{"compound": "trigonal CaSc2Si2O8", "space_group": "P-3c1, trigonal", "method": "GGA-PBE", "calculated band-gap energy [eV]": 4.8}
{"compound": "rhombohedral SnSiGe2", "space_group": "R3m, rhombohedral", "method": "MS2", "remark": "doubtful: so small a gap may close between the k-points", "calculated band-gap energy [eV]": 0.0}
{"compound": "Heusler MgNi2In", "system": "-0.75% (001) biaxial strain", "method": "r²SCAN", "calculated band-gap energy [eV]": 0.0}
{"compound": "trigonal WMoSe2Te2", "space_group": "P3m1, trigonal", "system": "-1.5% strain applied along the [11-20] axis", "method": "HSE", "calculated band-gap energy [eV]": 0.9}
{"compound": "hexagonal CaCd9Co2", "space_group": "P6/mmm, hexagonal", "method": "GGA-PBE", "calculated band-gap energy [eV]": 0.0}
{"compound": "AgP2SbSe6", "space_group": "C2", "method": "LDA", "calculated band-gap energy [eV]": 1.0}
{"compound": "TiLuAl2O6", "space_group": "P4/mmm", "method": "GGA-PBE", "calculated band-gap energy [eV]": 0.0}
{"compound": "orthorhombic Ag5PS4Cl2", "space_group": "Amm2, orthorhombic", "system": "+3.38% [001]/[100] shear strain", "method": "r²SCAN", "calculated band-gap energy [eV]": 1.8, "measured": "unstrained Ag5PS4Cl2 (Amm2): band gap = 2.71 eV (powder, UV-vis-NIR diffuse reflectance)"}
{"compound": "GaAlAsSb", "space_group": "P3m1", "system": "at 1.5 GPa", "method": "PW91", "calculated band-gap energy [eV]": 0.4}
{"compound": "TaWMo2Si8", "space_group": "Cmm2", "system": "at 6 GPa", "method": "PBE+rVV10L", "calculated band-gap energy [eV]": 0.0}
{"compound": "orthorhombic ZnIn2O4", "space_group": "Pnma, orthorhombic", "system": "under an applied pressure of 1.5 GPa", "method": "HSE06@PBE", "calculated band-gap energy [eV]": 2.2}
{"compound": "CsLaMoO5", "space_group": "P4/nmm", "system": "at 6 GPa", "method": "HSE06@PBE", "calculated band-gap energy [eV]": 4.9}
{"compound": "monoclinic YSc2InN4", "space_group": "C2/m, monoclinic", "method": "GGA-PBEsol", "calculated band-gap energy [eV]": 0.9}
{"compound": "SnGeRhVSe6", "system": "2D sheet", "method": "GGA-PBE", "calculated band-gap energy [eV]": 0.3}
{"compound": "Pd3Nb2Se8", "space_group": "Pbam", "system": "+2% biaxial strain in the (001) plane", "method": "HSE06@PBE", "calculated band-gap energy [eV]": 1.2}
{"compound": "ZrTiO4", "space_group": "Cmmm", "system": "+1.5% shear strain between [100] and [001]", "method": "RPBE", "calculated band-gap energy [eV]": 2.0, "measured": "unstrained ZrTiO4 (alloy, Pbcn): band gap = 3.65 eV (diffuse reflectance at room temperature)"}
{"compound": "tetragonal CsO2", "method": "AM05", "calculated band-gap energy [eV]": 0.0}
{"compound": "Zr4WC5", "space_group": "R-3m", "system": "+1.2% uniaxial strain along [0001]", "method": "GGA-PBEsol", "calculated band-gap energy [eV]": 0.0}
{"compound": "monoclinic WMoO6", "space_group": "P21/m, monoclinic", "system": "P21/m chemical order, 0% hetero-pairs", "method": "HSE", "calculated band-gap energy [eV]": 2.3}
{"compound": "rhombohedral Ga2Al5P2As5", "space_group": "R3m, rhombohedral", "system": "-4.5% strain applied along the [1-100] axis", "method": "GGA-PBE", "calculated band-gap energy [eV]": 0.7}
{"compound": "NbOI2", "space_group": "C2", "system": "-2% uniaxial strain along [001]", "method": "PBE0@PBE", "calculated band-gap energy [eV]": 2.3, "measured": "NbOI2 (C2): optical gap = 1.74 eV (nanostructure, 100 nm, optical absorption)"}
{"compound": "tetragonal SrH2", "space_group": "P42/mnm, tetragonal", "method": "LAK", "calculated band-gap energy [eV]": 2.8}
{"compound": "trigonal GeReS2Se2", "space_group": "P3m1, trigonal", "system": "lattice fixed to that of PdReS2Se2", "method": "LDA", "calculated band-gap energy [eV]": 0.0}
{"compound": "NaBiSSe", "space_group": "R3m", "method": "GW (G0W0@PBE)", "calculated band-gap energy [eV]": 1.9}
{"compound": "monoclinic InB2N3", "space_group": "Cm, monoclinic", "method": "GW (G0W0@PBE)", "calculated band-gap energy [eV]": 3.5}
{"compound": "CoCu3", "space_group": "P-6m2", "method": "GGA-PBEsol", "calculated band-gap energy [eV]": 0.0}
{"compound": "orthorhombic Sr2BiTaO6", "space_group": "Pmm2, orthorhombic", "method": "HSE", "calculated band-gap energy [eV]": 2.7}
{"compound": "tetragonal LiAlSn2As4", "space_group": "I-4, tetragonal", "system": "under an applied pressure of 3 GPa", "method": "GGA-PBE", "calculated band-gap energy [eV]": 0.7}
{"compound": "trigonal Cd2Mg6S5Se3", "space_group": "P3m1, trigonal", "system": "+1.5% (0001) biaxial strain", "method": "mBJ", "calculated band-gap energy [eV]": 2.7}
{"compound": "cubic CaRh2O4", "space_group": "Fd-3m, cubic", "method": "HSE06@PBE", "calculated band-gap energy [eV]": 2.9}
{"compound": "orthorhombic Sn9Si3O16", "space_group": "C222, orthorhombic", "system": "-1.5% (001) biaxial strain", "method": "GGA-PBEsol", "calculated band-gap energy [eV]": 0.8}
{"compound": "Ta4NbC5", "space_group": "I4/mmm", "system": "at 8 GPa", "method": "GGA-PBE", "calculated band-gap energy [eV]": 0.0}